First-principles data

crystal	symmetry	case	functional	remark	result	measured
rock-salt GeTe	Fm-3m	-	r2SCAN	doubtful: it includes the strain energy of another functional's geometry	formation energy from the elements 0.01 eV/atom	GeTe (R3m): formation enthalpy -33.5 kJ/mol
Ti<sub>2</sub>CSi	Pmn2<sub>1</sub>	(100) surface, 7.5 Å thick	PBE	-	vacuum work function 3.74 eV	-
Si<sub>7</sub>C	P-43m	point defect V<sub>Si</sub>[0] (next to 1 C), simulation box of 32 atoms	r2SCAN	-	DOS near E<sub>F</sub> (about ±0.4 eV) 0.182 states/eV per atom	-
Hf<sub>2</sub>TiCN<sub>2</sub>	P-3m1	point defect Mn<sub>Ti</sub>, 1 out of 4	SevenNet-l3i5 (machine-learned potential)	-	substitution energy E<sub>sub</sub> 3.29 eV	-
ReCoB	Pnma	-	PBEsol	-	a-axis lattice constant 5.554 Å; lattice constant b 3.275 Å; length of lattice vector c 6.424 Å; crystal density 14.55 g/cm³; avg. NN distance r<sub>NN</sub> 2.150 Å; min. internuclear distance 2.063 Å	a = 5.648, b = 3.221, c = 6.554 Å (diffraction, on the paper's own axes)
Heusler FeCo<sub>2</sub>Ge	Fm-3m	-	PBE	-	total magnetic moment per atom 1.37 μB per atom	saturation moment per atom 1.525 μB (polycrystal, magnetometry)
Ta<sub>2</sub>Si	I4/mcm	(101) surface, 9.7 Å thick	PBEsol	-	avg. NN distance r<sub>NN</sub> 2.565 Å; film thickness (nucleus to nucleus) 8.166 Å; min. internuclear distance 2.511 Å	-
Zr<sub>3</sub>NbC<sub>4</sub>	R-3m	point defect S<sub>C</sub> (next to 6 Zr), 1 out of 16	r2SCAN	-	DOS near E<sub>F</sub> (about ±0.4 eV) 0.229 states/eV per atom	-
Li<sub>2</sub>LuBiS<sub>4</sub>	C2/m	-	PBEsol	-	harmonic average of the effective mass of holes over crystal directions 0.807 m0; G<sub>H</sub> 31.08 GPa; VRH Young's modulus 77.48 GPa; Poisson's ratio (Hill) 0.247; speed of sound (longitudinal, polycrystalline) 4.102 km s⁻¹	-
HfTe<sub>2</sub>	P-3m1	2D form, 1 monolayer	r2SCAN	doubtful: it includes the strain energy of another functional's geometry	formation energy from the elements -0.96 eV/atom	-
Co<sub>7</sub>Al<sub>9</sub>	Pm-3m	-	optB86b-vdW	-	DOS near E<sub>F</sub> (about ±0.4 eV) 0.545 states/eV per atom; spin polarization near E<sub>F</sub> 10.45 %; maximum site-projected spin moment 0.297 μ_B	-
SiO<sub>2</sub>	P1	point defect B<sub>Si</sub> (site 2 of 4), 1 out of 8	PBE	-	a-axis lattice constant 4.875 Å; lattice constant b 6.811 Å; length of lattice vector c 7.090 Å; mean distance between the dopant and its 4 nearest neighbours 1.472 Å; relative change in volume per atom -7.667 %	-
Pt3Ga7	Im-3m	Ge substituting for Ga (4-fold site), 1 in 28	RPBE	-	DOS near E<sub>F</sub> (about ±0.4 eV) 0.219 states/eV per atom	-
alpha-PbO2-type GeO<sub>2</sub>	-	-	PBEsol	-	calculated band-gap energy 1.90 eV	GeO2 (rutile, P42/mnm): band gap 4.68 eV
corundum-type In<sub>2</sub>O<sub>3</sub>	R-3c	(0001) surface, 12.3 Å thick	rev-vdW-DF2	-	ionisation energy 6.52 eV	In2O3 (Ia-3): ionisation energy 8.15 eV
InGaN<sub>2</sub>	Cm	-	PBE	-	cell volume per atom 13.8 A^3/atom	-
NaSi	C2/c	point defect Ge<sub>Si</sub> (site 1 of 2), 1 out of 16	HSE06@PBE	-	calculated HOMO-LUMO gap 1.658 eV	-
In<sub>2</sub>PAs	Pmn2<sub>1</sub>	(100) surface, 4.3 Å thick	WC	doubtful: it includes the strain energy of another functional's geometry	surface energy γ 0.49 J/m²	-
InGa<sub>3</sub>Se<sub>4</sub>	P3m1	point defect Bi<sub>Se</sub> (site 4 of 4), 1 out of 16	rev-vdW-DF2	doubtful	total spin magnetic moment of the cell 0.228 μ_B; maximum site-projected spin moment 0.017 μ_B	-
Nb<sub>2</sub>AsP	Imm2	(010) surface, 5.1 Å thick	LDA	doubtful: it includes the strain energy of another functional's geometry	surface energy γ 2.91 J/m²	-
HfZrAl<sub>6</sub>	I4mm	(100) surface, 6.0 Å thick	PET-OMat-S (machine-learned potential)	-	surface energy γ 1.61 J/m²	-
Ag<sub>2</sub>Ti<sub>2</sub>SiGe	Pmn2<sub>1</sub>	(100) surface, 3.8 Å thick	LDA	-	DOS near E<sub>F</sub> (about ±0.2 eV) 0.839 states/eV per atom	-
Tl<sub>3</sub>Ga<sub>3</sub>Se<sub>5</sub>Te	Cm	-	r2SCAN+D4	-	formation energy from the elements -0.44 eV/atom	-
ScNbS2Se2	C2/m	sheet, 1 layer	LDA	-	DOS near E<sub>F</sub> (about ±0.2 eV) 0.182 states/eV per atom	-